Formula & Space group & System & experiment & Functional & Remark & Result \\
\hline
Ni$_2$PdPtSi$_2$ & P4mm & - & - & rev-vdW-DF2 & - & density of states within about 0.2 eV of the Fermi energy 0.166 states/eV per atom \\
BaZnO2 & Cmcm & -1.5% biaxial strain in the (001) plane & - & rigid-ion Morse (force field) & - & E$_{strain}$ 4.610 meV/atom; mean in-plane normal stress in the tension-positive convention -3.260 GPa \\
Mg$_4$Te$_7$O & R3 & - & - & DFT-PBEsol & - & formation energy -0.69 eV/atom \\
HfTiCN & Pmm2 & - & - & MACE-MPA-0 (machine-learned potential) & - & formation energy -0.89 eV/atom \\
Ge$_3$C & P6$_3$mc & - & - & PET-MAD-S 1.6 (machine-learned potential) & - & lowest zone-center optical phonon frequency (negative if imaginary) 57.11 cm⁻¹ \\
CaMg2Se3 & Immm & - & - & evGW0@r2SCAN & - & calculated bandgap energy 3.72 eV \\
AlNi & P2$_1$3 & - & AlNi (Pm-3m): Poisson's ratio 0.318 (ultrasonic pulse-echo) & DFT-r2SCAN & - & polycrystalline Poisson's ratio ν (Hill average) 0.272; isotropic aggregate V$_P$ 7.006 km s⁻¹; aggregate shear-wave velocity V$_S$ 3.921 km s⁻¹; elastic Debye temperature θ$_D$ 567.9 K \\
3R-MoSe$_2$ & R3m & +0.5% uniaxial strain along [1-100] & MoSe2 (monolayer, P63/mmc): highest zone-centre phonon 355.1 cm⁻¹ (monolayer, 4 K, near-resonant Raman) & DFT (LDA) & without LO-TO splitting & highest Γ-point phonon frequency 347 cm⁻¹ \\
ordered Mg$_{0.5}$Cd$_{0.5}$Te & P$\bar{4}$m2 & +2.4% biaxial strain in the (001) plane & - & SG4 & - & average volume per atom 34.1 Å^3/atom \\
Na$_2$Mg$_2$AsBi & P4mm & - & - & DFT-PBEsol & doubtful: the gap is so narrow that the bands may be inverted & direction-averaged hole mass m$_h$ (harmonic mean) 0.373 mₑ \\
MgKSbCl$_6$ & P312 & - & - & DFT-r2SCAN & - & m$_e$* 1.40 mₑ \\
Li4MgN2 & R-3m & - & - & PET-OMat-S (machine-learned potential) & - & formation energy -0.41 eV/atom \\
WMnB$_4$ & Immm & - & - & PET-OMat-S (machine-learned potential) & - & lowest zone-center optical phonon frequency (negative if imaginary) 86.85 cm⁻¹ \\
AgSbSe2 & Pnma & - & - & DFT-PBEsol & - & average volume per atom 25.8 Å^3/atom \\
SnZrBa$_2$O$_6$ & I4/m & - & - & HSE06+BSE & - & binding energy E$_{bind}$ of the lowest momentum-direct exciton 0.594 eV; index of refraction at 589 nm (excitons included) 2.100 \\
Ge$_{13}$C & I$\bar{4}$m2 & +1% biaxial strain in the (001) plane & - & DFT-r2SCAN & - & density of states within about 0.4 eV of the Fermi energy 0.079 states/eV per atom; E$_{strain}$ 1.926 meV/atom; mean in-plane normal stress in the tension-positive convention 1.445 GPa \\
HfZrAl2 & Amm2 & - & - & DFT-PBEsol & without LO-TO splitting & highest Γ-point phonon frequency 398 cm⁻¹ \\
Co$_4$Cr$_3$Ge$_2$ & P$\bar{3}$m1 & - & - & PET-OMat-S (machine-learned potential) & - & elastic stiffness constant C$_{44}$ 54.47 GPa; polycrystalline Poisson's ratio ν (Hill average) 0.354; isotropic aggregate V$_P$ 5.442 km s⁻¹; aggregate shear-wave velocity V$_S$ 2.585 km s⁻¹; elastic Debye temperature θ$_D$ 379.6 K \\
PbS$_2$ & I4/mcm & - & - & DFT-HSE06 & - & calculated lowest direct bandgap 1.371 eV \\
CuCo$_7$ & Fm$\bar{3}$m & - & - & DFT-HSE06 & without LO-TO splitting & highest Γ-point phonon frequency 278 cm⁻¹ \\
Li$_2$O & Fm$\bar{3}$m & -1% uniaxial strain along [001] & unstrained Li2O (Fm-3m): band gap 8.0 eV & DFT-HSE06 & - & calculated bandgap energy 6.58 eV \\
TlCr$_2$ & I4/mmm & - & - & GAM & - & lowest zone-center optical phonon frequency (negative if imaginary) 149.4 cm⁻¹ \\
Mg$_2$GeZnO$_4$ & Pmm2 & on the lattice of Mg2SnZnO4 & - & rVV10 & - & lowest zone-center optical phonon frequency (negative if imaginary) -215.6 cm⁻¹ \\
cristobalite-type AlPO$_4$ & I$\bar{4}$ & -3% biaxial strain in the (001) plane & unstrained AlPO4 (P3221): volume 12.88 Å³/atom (298 K, diffraction) & PET-OMat-S (machine-learned potential) & - & average volume per atom 15.4 Å^3/atom \\
Al$_2$Ru$_3$W & P4/mmm & -1% biaxial strain in the (100) plane & - & HISS & - & average volume per atom 13.4 Å^3/atom \\
NbTiSi4 & C2/m & - & - & DFT-HSE06 & - & calculated bandgap energy 0.00 eV \\
LuFClI & R3m & - & - & rVV10 & - & lowest zone-center optical phonon frequency (negative if imaginary) 76.16 cm⁻¹ \\
TiCu$_4$Te$_4$ & I$\bar{4}$2m & - & - & DFT-PBEsol & - & calculated lowest direct bandgap 1.167 eV \\
B$_3$As$_2$Sb & P3m1 & -2.25% biaxial strain in the (10-10) plane, other dimensions held & - & DFT-HSE06 & - & calculated bandgap energy 1.10 eV \\
rock-salt GaN & Fm-3m & - & - & RPA@r2SCAN & - & energy relative to wurtzite 472.1 meV/atom \\
cubic Mg$_2$Si & - & at 1.5 GPa & Mg2Si (Fm-3m) at ambient pressure: highest zone-centre phonon 267 cm⁻¹ (at 300 K) & DFT-r2SCAN & without LO-TO splitting & highest Γ-point phonon frequency 299 cm⁻¹ \\
ScY$_2$Al & P4/mmm & - & - & DFT-PBEsol & without LO-TO splitting & highest Γ-point phonon frequency 240 cm⁻¹ \\